First-principles data

PET-OMat-S (machine-learned potential) run on As2Ga3Sb in Imm2, No. 44 finished: V/N = 25.8 Å^3/atom
PET-OMat-S (machine-learned potential) run on GePd3Pt3Si2 in P-6, No. 174 finished: V/N = 15.1 Å^3/atom
SevenNet-l3i5 (machine-learned potential) run on KLiTaNbO6 in F-43m finished: V/N = 12.9 Å^3/atom
DFT-r2SCAN run on L21 Ag2InLa finished: V/N = 23.3 Å^3/atom [measured: volume 22.90 Å³/atom (diffraction)]
r2SCAN+D4 run on wurtzite MgTe in P6_3mc, No. 186 finished: V/N = 33.4 Å^3/atom [measured: volume 32.42 Å³/atom (diffraction)]
DFT-PBEsol run on HfO8Ta3 in C2/m, No. 12 finished: V/N = 11.9 Å^3/atom
DFT (LDA) run on fcc Ir finished: V/N = 13.8 Å^3/atom [measured: volume 14.15 Å³/atom (diffraction)]
MACE-MPA-0 (machine-learned potential) run on InVO4 in Cmcm finished: V/N = 14.4 Å^3/atom [measured: volume 13.53 Å³/atom (diffraction)]
DFT-PBE run on Mg3O4Zn in R-3m, No. 166 finished: V/N = 9.7 Å^3/atom
DFT-PBE run on CdHgSSe in P3m1, No. 156 finished: V/N = 28.3 Å^3/atom
DFT-PBEsol run on HfNi2Si2 in I4/mmm, No. 139 finished: V/N = 13.3 Å^3/atom
DFT-r2SCAN run on Al4As5Ga2In2N3 in Pm, No. 6 finished: V/N = 18.7 Å^3/atom